First-principles data

Calculations on Sc6GaSi2 (P-62m) with r2SCAN yield a formation energy of -0.63 eV atom⁻¹.
Calculations on Pb₄SeBr₆ (Cm) with the study of doping limits (r2SCAN+rVV10, against HSE06's band edges) yield an n-type doping limit below the conduction band minimum of 0.94 eV and a p-type doping limit above the VBM of 1.49 eV.
With r2SCAN, we obtain for the (101) surface of AgCuAl2S4 (I-4) a surface energy γ of 0.54 J/m2.
With r2SCAN, we obtain for Pt₁₂UTm₃ (P4/mmm) (remark: 4f moments left out; the magnetic order is undecided) a highest magnetic moment on any atom of 1.57 μ_B, a spontaneous magnetization of 0.07 T, a spin polarization ratio at the Fermi energy (absolute value) of 24 % and an E(lowest non-FM order) − E(FM) of 1 meV per magnetic atom.
Calculations on a Cuᵢ center in alpha-NbO₂ with r2SCAN (remark: may include the filling of a band) yield a Cu binding energy (one added atom) of -2.91 eV.
Calculations on the (011̄5) surface of IrMn₃Zr₂ (R3̄m) with r2SCAN yield a surface energy γ of 2.11 J/m2.
With r2SCAN, we obtain for GaCoTi (P6̄2m) a bulk modulus B0 of 156 GPa.
Calculations on Sn₃BaO₄ (P6̄2c) with r2SCAN+rVV10 yield a magnetic moment of 0.00 μ_B/atom.
Calculations on CoLaB₅O₁₀ (P2₁/c) with r2SCAN+U yield an atomic volume of 9.4 Å3/atom. In experiments on it, the volume is 9.59 Å³/atom (diffraction).
Calculations on the (0001) surface of V₂NiSe₄ (P3̄m1) with r2SCAN+rVV10 yield a surface energy γ of 0.21 J/m2.
Calculations on BaHfN2 (P4/nmm) with r2SCAN, with the LDA for the positron (remark: may be too short) yield a perfect-crystal positron annihilation lifetime of 163 ps.
Calculations on Fe5Ga2Si (P4/mmm) with r2SCAN yield a formation energy of -0.05 eV atom⁻¹.